First-principles data

Zr4MgN6 in #2 by HSE => calculated direct band gap 1.64 eV, crystallographic density Dx 5.62 g cm⁻³, formation energy with respect to competing phases 38 meV atom⁻¹
Y4Zr3O12 in P-1 by r²SCAN => highest Γ-point phonon frequency without LO–TO splitting 718 1/cm, scattering efficiency S of the strongest band at Raman shifts from 120 to 400 cm⁻¹ 30.9 10⁻⁹ per cm and steradian, integrated intensity of the strongest Raman peak between 120 and 400 cm⁻¹ relative to the whole spectrum 7 %, combined scattering efficiency of all Raman peaks from 120 to 400 cm⁻¹ (longitudinal optical phonons omitted) 216.9 10⁻⁹ per cm and steradian
Li3Mn4FeNi3CuGe4 in P-43m by r²SCAN => largest site-resolved magnetic moment 3.71 μ_B, magnetisation μ0M 1.07 T, absolute value of the spin polarization at EF 15 %, lowest energy among non-FM spin configurations, referenced to FM 40 meV per magnetic atom
Sc2O2Te in #11, temperature: 300 by HSE => phonon thermal conductivity along c at 300 K from Boltzmann transport calculations with the HSE06 hybrid functional 6.68 W m⁻¹ K⁻¹
NiBaO3 in #185, temperature: 300, mass of: Ba, mass: 40.0 by Boltzmann equation in the hybrid HSE06, with Ba's mass set to 40 => orientationally averaged κph at T = 300 K from the BTE with HSE06 force constants and an artificial mass for one element 11.65 W m⁻¹ K⁻¹, κL along the highest-κL direction with one element's mass modified (BTE, HSE06, 300 K) 29.23 W m⁻¹ K⁻¹, lattice thermal conductivity along the least conductive direction at 300 K (BTE, HSE06, atomic mass of one element changed) 2.86 W m⁻¹ K⁻¹, κph along the most conductive direction divided by κph along the least conductive at 300 K (Peierls–Boltzmann equation, HSE06, one element's mass artificially changed) 10.21, isotopically pure κ_lat at 300 K (orientational average, phonon BTE, HSE06, mass substitution on one element) 12.63 W m⁻¹ K⁻¹, average fractional linewidth Γ/ω at T = 300 K from the HSE06 phonon BTE with a fictitious mass for one atomic species 1.36 %
Sr2BiI in R-3m, temperature: 300 by r2SCAN+rVV10 => lattice contribution to the thermal conductivity at 300 K, maximized over direction (Boltzmann equation, r2SCAN functional) 1.14 W m⁻¹ K⁻¹, directionally averaged lattice thermal conductivity κl at 300 K for a monoisotopic composition (Peierls–Boltzmann equation, r2SCAN) 1.05 W m⁻¹ K⁻¹, τ_4ph⁻¹/τ_tot⁻¹ for heat-carrying modes (r2SCAN-BTE, T = 300 K) 16.4 %, phonon MFP at 50% of cumulative κL at 300 K from the Boltzmann transport equation with r2SCAN 14.6 nm, a-axis lattice thermal conductivity at 300 K (r2SCAN, phonon BTE) 1.14 W m⁻¹ K⁻¹, b-axis lattice thermal conductivity at 300 K from the Boltzmann transport equation with r2SCAN 1.14 W m⁻¹ K⁻¹
ScCsP2Se6 in #8 by r2SCAN+rVV10 => calculated direct band gap 1.58 eV
Al4AgY3Ba4O15 in #36 by r²SCAN => formation energy per atom -3.19 eV atom⁻¹
RbSnSb in P63mc, temperature: 600, bands: hse06, carriers: electrons, doping: 19 by phonons at Γ and the response to a field (r2SCAN) => ε_static as supplied to AMSET 12.0, effective polar-mode energy Epo 12 meV
CdHg4Sr (21-31) surface in #174 by r²SCAN => E_surf 0.48 J/m²
NdCs2IO6 in #225 by HSE (remark: 4f levels left out) => calculated Eg 3.85 eV
GeTe2O6 in #14 by r2SCAN+rVV10 => formation energy per atom -1.39 eV atom⁻¹
SnZn2P2Te in #119 by r2SCAN+rVV10 => bulk elastic modulus 68 GPa
Be8GeSi2As2Se7 in #115 by r²SCAN => formation energy per atom -0.70 eV atom⁻¹
γ-In2Se3 in #169 by r2SCAN+rVV10 => volume per atom 29.0 Å^3/atom [lab value: volume 28.22 Å³/atom (diffraction)]
Bi3CaO6 (11-20) surface in #148 by r²SCAN => work function Φ 4.31 eV
AlNiSi in #216 by r²SCAN => minimum over directions of the r2SCAN phonon-limited resistivity ρ at 300 K 6.72 micro-ohm cm, r2SCAN electrical resistivity anisotropy ratio (max/min) 1.00, ρph(77 K) from Ziman's formula with r2SCAN 0.57 micro-ohm cm, r2SCAN phonon-limited TCR at 300 K 0.413 % per K, Drude momentum relaxation time at T = 300 K calculated with r²SCAN 13.4 fs, plasma energy ħω_p (r2SCAN) 7.36 eV
CuSbTe2 in P3m1 by r2SCAN+rVV10 => modulus of rigidity (G) 24 GPa, Young's modulus 62 GPa
PdMnTe in #62 by r²SCAN => formation energy per atom -0.41 eV atom⁻¹
HfZr2Pd3Pt6 in P4/mmm by r²SCAN => total magnetic moment per atom 0.00 μB per atom
WRh2 in Pnma by r²SCAN => bulk elastic modulus 311 GPa
HgS in #62 by r2SCAN+D4 => crystallographic density Dx 7.75 g cm⁻³, formation energy with respect to competing phases 23 meV atom⁻¹ [lab value: HgS (α (red), P3121): density 8.17 g/cm³]
T′-CuLa2O4, temperature: 300 by HSE (remark: without scattering by spins, k-mesh untested) => highest principal lattice thermal conductivity at 300 K from the Peierls–Boltzmann equation with the HSE06 hybrid functional 8.53 W m⁻¹ K⁻¹, average lattice thermal conductivity without isotope scattering at 300 K from the Boltzmann transport equation using HSE06 7.23 W m⁻¹ K⁻¹, lattice thermal conductivity along the a axis at 300 K from the Boltzmann transport equation with HSE06 8.53 W m⁻¹ K⁻¹, HSE06-BTE κl ∥ b at 300 K 8.53 W m⁻¹ K⁻¹, phonon thermal conductivity along c at 300 K from Boltzmann transport calculations with the HSE06 hybrid functional 4.54 W m⁻¹ K⁻¹
Mo2ZrO8 in #164 by r²SCAN => bulk elastic modulus 29 GPa [lab value: Mo2ZrO8 (ε): bulk modulus 74 GPa]